Computed values

| compound | symmetry | system | functional | remark | calculated Eg [eV] | measured |
|---|---|---|---|---|---|---|
| BiSbS3 | #12 | - | GW (G0W0 from HSE06) | - | 1.77 | - |
| magnesium nitride (Mg3N2) | #164 | -1.5% biaxial strain parallel to (11-20) | optB88-vdW | - | 1.74 | unstrained Mg3N2 (anti-bixbyite, Ia-3): band gap = 2.8 eV |
| Si5Ge4Sn | #44 | uniaxially strained by -2.4% along [001] | HSE | - | 0.55 | - |
| AlB4As3P2 | #42 | - | r²SCAN+rVV10 | doubtful: the gap is so narrow that the bands may be crossed or inverted | 0.04 | - |
| Pd4PtNi5 | C2/m | - | GGA-PBEsol | - | 0.00 | - |
| beta-lithium orthotantalate | - | - | HSE | - | 6.24 | smallest direct gap = 4.85 eV (diffuse reflectance) |
| Cd2Hg2Zn4SeS7 | #6 | - | SCAN | - | 1.00 | - |
| Cd3ZnS4 | R-3m | at 8 GPa | SCAN | - | 0.48 | - |
| Sr2TiPtO6 | #87 | - | r²SCANh | - | 2.13 | - |
| Ga5AsSb4 | #82 | - | HSE | - | 0.80 | GaAs0.2Sb0.8 (alloy, F-43m): band gap = 0.68 eV (polycrystal, 300 K, optical) |
| C4H12Br4FeP | #216 | at p = 1.5 GPa | GW (G0W0 from r²SCAN) | - | 4.14 | - |
| MnHgF2 | C2/m | +3% biaxial strain in the (001) plane | HSE | - | 1.08 | - |